| Crystal | Symmetry | System | Functional | Remark | Computed band gap [eV] | lab value |
|---|---|---|---|---|---|---|
| orthorhombic Ta4WMoRu2 | Amm2 | - | HSE12s+SOC | - | 0.00 | - |
| trigonal Ga2AlAs3 | P3m1 | - | r2SCAN0 | - | 2.55 | - |
| orthorhombic Ga2BP3 | Cmc2_1 | +1.5% [010] uniaxial strain | LC-ωPBE | - | 6.04 | - |
| orthorhombic FeRu3Ga12 | Amm2 | biaxial ε∥ = +3.6%, (001) plane | DFT (r2SCAN) | - | 0.50 | - |
| orthorhombic Zn2CdO3 | Immm | - | hybrid DFT (HSE06) | doubtful | 0.40 | - |
| LaVO4 | I41/a | at 1.5 GPa | PBEsol+SOC | - | 3.08 | LaVO4 (monoclinic monazite, P21/c) at ambient pressure: band gap = 3.5 eV (powder) |
| hexagonal SrHOBr | P6_3mc | using the SrHOCl cell parameters | DD-r2SCANH | - | 7.89 | - |
| trigonal MoSnSSe3 | P3m1 | 1.5 GPa | PBEsol+DMFT | - | 0.00 | - |
| orthorhombic In6PSb5 | C222 | shear strain of +2.25% between the [100] and [010] directions | Hartree-Fock | - | 5.17 | - |
| monoclinic Hf2Se2TeS | Pm | - | HSE06+D3(BJ) | - | 0.41 | - |
| monoclinic Mg3ZnO4 | C2/m | biaxial ε∥ = +1.5%, (100) plane | HSEsol | - | 4.86 | - |
| trigonal HfZrPtSe6 | P3m1 | - | hybrid DFT (HSE06) | - | 0.56 | - |
| orthorhombic ScGa2N3 | Imm2 | - | DFT (r2SCAN) | - | 2.85 | - |
| CaSnN2 | I-42d | - | DFT (r2SCAN) | - | 1.71 | CaSnN2 (R-3m): band gap = 2.3 eV (UV-vis diffuse reflectance) |
| monoclinic Cu2InGaSe2Te2 | C2 | - | DFT (r2SCAN) | - | 0.34 | - |
| Sn3O4 | P21/c | +2% uniaxial strain along [001] | hybrid DFT (HSE06) | - | 2.45 | Sn3O4 (P21/c): band gap = 2.61 eV (nanostructure, diffuse reflectance) |
| cubic BaSrGe | F-43m | - | MS-PBEl | - | 0.36 | - |
| trigonal HfPtSe3Te | P3m1 | - | vdW-DF | - | 0.28 | - |
| cubic TiTa2Ru | F-43m | 9 GPa | hybrid DFT (HSE06) | - | 0.00 | - |
| WRu3Si4 | R3 | +0.75% shear strain between [11-20] and [1-100] | hybrid DFT (HSE06) | - | 0.00 | - |
| tetragonal RbKCaH4 | I4mm | - | GW (G0W0@HSE06) | - | 6.47 | - |
| monoclinic Ca3PCl3 | Pm | using the Cd3PCl3 cell parameters | hybrid DFT (HSE06) | - | 2.66 | - |
| tetragonal CuAgZnGeS4 | I-4 | using the CuAgZnSnS4 cell parameters | hybrid DFT (HSE06) | - | 1.36 | - |
| In4GaPAs4 | Imm2 | -2.4% uniaxial strain along [010] | DFT (LDA) | - | 0.00 | - |
| hexagonal ZrVP | P-62m | - | hybrid DFT (HSE06) | - | 0.00 | - |
| Li4AgAu3Te4 | C2/m | - | RS-DDH | - | 1.51 | - |
| trigonal CsKNaSb | P-3m1 | - | rev-vdW-DF2 | - | 0.37 | - |
| orthorhombic Li3Ti3Ir3SnSi2 | Imm2 | - | hybrid DFT (HSE06) | - | 1.83 | - |
| rutile GeO2 | - | biaxial ε∥ = +2%, (110) plane | DFT (LDA) | - | 0.77 | unstrained GeO2 (rutile, P42/mnm): band gap = 4.68 eV (10 K, optical absorption) |
| monoclinic SbH | P2_1/m | - | DFT (LDA) | - | 0.00 | - |
| monoclinic Ca3Tl3SeS2Cl3 | Cm | -1% [100] uniaxial strain | AK13 | - | 3.90 | - |
| monoclinic Zn2Sb2O7 | C2/m | - | hybrid DFT (HSE06) | - | 3.36 | - |